Compound & Space group & Case & Theory & Result & measured \\
\hline
Fe$_2$NiPb & P4/mmm, tetragonal & - & PET-OMat-S (machine-learned potential) & incompressibility 108 GPa & - \\
VWAl & P3m1, trigonal & - & TPSS & density of states within about 0.2 eV of the Fermi energy 0.451 states/eV per atom; mean carrier speed at the Fermi energy 3.964 10⁵ m/s & - \\
NaTaF6 & P42/mcm & +2.25% shear strain between [001] and [110] & PBEsol & computed bandgap 6.29 eV & - \\
ordered SrPbSi$_{0.5}$Ge$_{0.5}$ & Imma, orthorhombic & - & PBEsol & volumetric mass density 6.489 g/cm3; mean distance to the closest neighbouring atom 3.114 Å; unit cell dimension a 6.679 Å; length of lattice vector b 6.682 Å; lattice parameter c 15.83 Å; ⟨d⟩ from the Pb site to its 4 NNs 3.092 Å & - \\
ordered In$_{0.25}$Al$_{0.75}$As & Pmm2, orthorhombic & - & PBEsol & average volume per atom 24.1 A^3/atom & - \\
ScGe$_2$SbTe$_5$ & P3m1, trigonal & under biaxial strain of +1% in the (0001) plane & evGW0@PBEsol & computed bandgap 0.66 eV & - \\
LiTaO$_3$ (lithium tantalate) & Pnma, orthorhombic & under an applied pressure of 6 GPa & HSE06 & computed bandgap 4.55 eV & LiTaO3 (R3c) at ambient pressure: band gap = 4.5 eV (UV absorption edge) \\
SOBr2 & P21/c & at 1 GPa & r2SCAN+D3(BJ) & average volume per atom 24.1 A^3/atom & - \\